DFT results

When the (100) surface of Co2NiSi6 (space group I4/mmm) (7.6 Å film) is calculated with PBE, the work function is 4.99 eV.

We ran rev-vdW-DF2 on Pb substituting for Tl in TlPF6 (space group R-3m) (1 in 4) and found that its net spin moment of the cell is 1 μB and its largest spin moment on one atom is 0.376 μB.

We ran LDA on a 2D slab of monoclinic Bi1 Sb3 Se1 Te5 (space group #8) (1L) and found that its electron affinity is 4.62 eV.

When the (110) face of tetragonal Mo1 Si6 W2 (space group #139) (9.1 Å thick film) is calculated with r2SCAN, the work function is 4.29 eV.

When a bismuth-on-magnesium substitution (Bi_Mg) in orthorhombic Al2 Hf1 Mg1 O6 (space group #44) (1 of 4 replaced) is calculated with BLYP, the theoretical widest gap near the Fermi level is 2.896 eV and the theoretical gap between filled and empty levels is 0.198 eV.

When the (100) face of D022 tantalum trialuminide (space group #139) (3.8 Å thick film) is calculated with r2SCAN, the surface energy is 2.19 J/m2.

We ran r2SCAN on rhombohedral Ge1 Si5 Sn2 (space group #160) and found that its density of states within about 0.4 eV of the Fermi level is 0.044 states/eV per atom.

We ran PBEsol on the (110) face of orthorhombic Ge4 Nb1 Ti1 (space group #22) (6.5 Å thick film) and found that its mean distance to the nearest neighbour is 2.523 Å, its distance between the film's outermost nuclei is 6.135 Å and its shortest distance between two atoms is 2.471 Å.

We ran PBEsol on a nitrogen-on-sulfur substitution (N_S) (next to 1 S) in rhombohedral Fe1 Mg3 S8 (space group #148) (6.25% N doping) and found that its lattice constant a is 8.124 Å, its lattice constant c is 10.25 Å, its mean distance from the doped site to its nearest neighbour is 1.729 Å and its change in volume per atom is -3.510 %.

We ran PBEsol on monoclinic Ga1 In1 N6 Sc1 Y3 (space group #8) (remark: doubtful) and found that its mean electron effective mass is 0.41 m_e.

We ran PET-MAD-S 1.6 (machine-learned potential) on monoclinic bismuth antimonide (space group #10) and found that its volume is 34.3 Å³/atom.

When trigonal Ga4 S1 Se3 (space group #156) is calculated with PBE+D3(BJ), the lattice constant a is 3.739 Å and the lattice constant c is 15.72 Å.

We ran PBEsol+D3(BJ) on a lead-on-indium substitution (Pb_In) (site 2 of 3) in trigonal Ga1 In3 Te4 (space group #156) (1 of 12 replaced) (remark: doubtful: the moment doesn't fit the electron count, so bands are partly filled on this k-mesh) and found that its net spin moment of the cell is 0.577 μB and its largest spin moment on one atom is 0.053 μB.

We ran PBEsol on monoclinic Al2 As5 Ga1 In2 (space group #5) and found that its hole mass (harmonic mean over directions) is 0.114 m_e and its energy of mixing from In2Ga3As5 and In2Al3As5 in the C2 structure is 1.081 meV/atom.

We ran HSE06@PBE on the (10-10) face of gallium nitride (8.4 Å thick film) and found that its electron affinity is 3.87 eV. When it is measured, the electron affinity is 4.06 eV ((10-10) face, scanning tunnelling spectroscopy in vacuum).

We ran PBE on monoclinic Ag2 Bi1 Cs1 K3 Sb1 (space group #6) and found that its density is 4.311 g/cm³, its mean distance to the nearest neighbour is 3.229 Å, its lattice constant a is 6.702 Å, its lattice constant b is 6.562 Å, its lattice constant c is 7.227 Å and its β of the conventional cell is 105.1 °.

When hexagonal Mn1 Pd1 Si1 (space group #189) is calculated with WC, the density of states within about 0.4 eV of the Fermi level is 0.463 states/eV per atom, the spin polarisation near the Fermi level is -50.43 % and the largest spin moment on one atom is 3.119 μB.

We ran rev-vdW-DF2 on a thin (010)-oriented layer of ruthenium ditelluride (thickness ~13 Å, S replacing the outermost Te atoms) and found that its ionization energy is 5.19 eV.

When monoclinic Mg3 O5 Zn2 (space group #12) is calculated with PBE+D3 (remark: doubtful: it includes the strain energy of another functional's geometry), the formation energy is -2.15 eV/atom.

When the (100) surface of NiCu6 (space group C2/m) (8.4 Å film) is calculated with WC, the density of states within about 0.2 eV of the Fermi level is 0.447 states/eV per atom.

When cubic germanium (space group #206) is calculated with PBEsol, the volume is 21.0 Å³/atom. Measurements on Ge (Fd-3m) find a volume of 22.64 Å³/atom (298 K, diffraction).

When tetragonal Rh2 Ti1 Zn1 (space group #123) is calculated with PET-OMAD-S (machine-learned potential), the volume is 13.6 Å³/atom.

When the (110) face of orthorhombic Si4 Ta1 Ti1 (space group #22) (4.1 Å thick film) is calculated with PET-OMat-S (machine-learned potential), the surface energy is 1.75 J/m2.

We ran HSE06@PBE on the (110) face of NaCl-type cesium iodide (13.5 Å thick film) and found that its ionization energy is 5.79 eV. When CsI (Pm-3m) is measured, the ionisation energy is 6.4 eV (photoemission threshold).

We ran PBEsol on the (11-20) face of rhombohedral Rh1 Ru1 (space group #166) (8.0 Å thick film) and found that its surface energy is 3.12 J/m2.

We ran r2SCAN on monoclinic Hg1 Mg1 S4 Zn2 (space group #6) and found that its volume is 21.8 Å³/atom.

We ran r2SCAN on a 2D slab of monoclinic Cl2 I2 Mn1 Pb1 (space group #10) (2-layer) and found that its electron affinity is 3.54 eV.

We ran PBE on a tin-on-hafnium substitution (Sn_Hf) in tetragonal Ge1 Hf2 Si1 Te2 (space group #115) (1 of 8 replaced) (remark: doubtful: it includes the strain energy of another functional's geometry) and found that its substitution energy is 3.27 eV.

When tetragonal lead tetrafluoride (space group #139) is calculated with HSE06@PBE, the theoretical widest gap near the Fermi level is 3.783 eV and the theoretical gap between filled and empty levels is 3.783 eV.

We ran PBEsol on trigonal Al2 Ga3 In1 N6 (space group #156) and found that its lattice constant a is 3.203 Å and its lattice constant c is 15.82 Å.

When an indium-on-silicon substitution (In_Si) (site 3 of 4) in rhombohedral C5 Si4 Sn1 (space group #160) (1 of 16 replaced) is calculated with PBEsol, the substitution energy is 3.59 eV.

We ran PBE on triclinic Al1 Ca1 Ga3 O7 (space group #1) and found that its transverse speed of sound in a polycrystal is 3.121 km/s and its elastic Debye temperature is 435.7 K.